According to DFT (r2SCAN), 1T-LiTiS2 in P-3m1 has a V/N of 15.9 Å³/atom. In experiments on it, the volume is 16.03 Å³/atom (diffraction). At the DFT (LDA) level, cubic CdF2 shows a V/N of 12.5 Å³/atom. In experiments on it, the volume is 13.03 Å³/atom (diffraction). At the PET-OMAD-S (machine-learned potential) level, cubic ordered ZnTe0.25S0.75 in P-43m shows a V/N of 21.3 Å³/atom. According to DFT (LDA), D022 VAl3 in I4/mmm (+3% [110] uniaxial strain) has a V/N of 14.2 Å³/atom. According to DFT (LDA), hexagonal Hf1 N2 Nb1 in P-6m2 has a V/N of 10.7 Å³/atom. At the DFT (PBEsol) level, tetragonal ordered Mg0.5Zn0.5Te in P-4m2 shows a V/N of 30.5 Å³/atom. According to MS2, B1 BaSe (biaxial ε∥ = +0.75%, (001) plane) has a V/N of 36.8 Å³/atom. Experimentally, unstrained BaSe (Fm-3m) has a volume of 35.94 Å³/atom (diffraction). According to PET-OMAD-S+D3(BJ) (machine-learned potential), Ga2AlNAs2 in I-4m2 (+1% biaxial strain in the (001) plane) has a V/N of 18.1 Å³/atom. At the DFT (r2SCAN) level, L12 ScGa3 in Pm-3m (biaxial ε∥ = -2.25%, (111) plane) shows a V/N of 16.5 Å³/atom. Measurements on unstrained ScGa3 (Pm-3m) find a volume of 17.17 Å³/atom (diffraction). At the DFT (PBE) level, trigonal Al2 Ga1 P2 Sb1 in P3m1 shows a V/N of 23.7 Å³/atom. At the EAM (force field) level, CuAl in Pmmn (remark: doubtful: it relaxed to a cell whose proportions differ from the given one's by over 8%) shows a V/N of 14.5 Å³/atom. As measured, CuAl (C2/m) has a volume of 14.03 Å³/atom (diffraction). At the MACE-MPA-0 (machine-learned potential) level, tetragonal Ni2 Si2 Y1 in I4/mmm shows a V/N of 15.2 Å³/atom. Measurements on it find a volume of 14.97 Å³/atom (diffraction). At the GFN1-xTB (tight binding) level, zinc-blende GaAs in F-43m shows a V/N of 24.1 Å³/atom. When it is measured, the volume is 22.59 Å³/atom (diffraction). At the RPBE level, cubic Ti3Sb shows a V/N of 18.4 Å³/atom. When it is measured, the volume is 17.76 Å³/atom (diffraction). At the DFT (r2SCAN) level, Ga1 Sb1 shows a V/N of 28.9 Å³/atom. At the DFT (r2SCAN) level, HfSiC2 in R3m shows a V/N of 13.1 Å³/atom. At the DFT (r2SCAN) level, LaRu2Si2 in I4/mmm shows a V/N of 17.9 Å³/atom. At the DFT (PBE) level, Se1 Zn1 shows a V/N of 23.5 Å³/atom. Measurements on it find a volume of 22.76 Å³/atom (diffraction). At the PET-MAD-S 1.6 (machine-learned potential) level, cristobalite-like GeSe2 in I-42d shows a V/N of 28.1 Å³/atom. At the PET-OMAD-S (machine-learned potential) level, tetragonal Al2 Ni1 Os1 in P4/mmm shows a V/N of 12.6 Å³/atom. At the PET-OMat-S (machine-learned potential) level, rhombohedral C2 Mo1 Ti1 V1 in R3m shows a V/N of 11.2 Å³/atom. According to DFT (PBEsol), moissanite-6H (SiC) (biaxial ε∥ = +1.6%, (11-20) plane) has a V/N of 10.6 Å³/atom. As measured, unstrained SiC (6-layer polytype, P63mc) has a volume of 10.36 Å³/atom (diffraction). According to rigid-ion Morse (force field), MgZnO2 in R3m (+0.75% biaxial strain in the (0001) plane) has a V/N of 12.0 Å³/atom. At the RPBE level, rock-salt ScSe in Fm-3m shows a V/N of 21.2 Å³/atom. In experiments on ScSe (Fm-3m), the volume is 20.09 Å³/atom (diffraction). At the DFT (PBEsol) level, Cu in Fm-3m (at 3 GPa) shows a V/N of 11.1 Å³/atom. Experimentally, Cu (Fm-3m) at ambient pressure has a volume of 11.81 Å³/atom (diffraction). At the PET-MAD-S 1.6 (machine-learned potential) level, vacancy-ordered double perovskite Rb2WCl6 in Fm-3m shows a V/N of 27.0 Å³/atom. Experimentally, it has a volume of 27.42 Å³/atom (293 K, diffraction). At the DFT (PBE) level, fcc Ir in Fm-3m shows a V/N of 14.4 Å³/atom. Experiment gives it a volume of 14.15 Å³/atom (diffraction). According to DFT (PBEsol), B2 AlIr in Pm-3m has a V/N of 13.4 Å³/atom. According to DFT (PBEsol), delafossite CuRhO2 in R-3m (+1.6% biaxial strain in the (0001) plane) has a V/N of 11.9 Å³/atom. Experiment gives unstrained CuRhO2 (R-3m) a volume of 11.71 Å³/atom (diffraction). At the PET-OMAD-S (machine-learned potential) level, cubic antiperovskite La3AlN shows a V/N of 26.0 Å³/atom. According to DFT (PBEsol), trigonal Cd1 Hg2 La3 in P-3m1 has a V/N of 28.4 Å³/atom. According to DFT (PBEsol), Nb2CAs MAX phase has a V/N of 14.0 Å³/atom.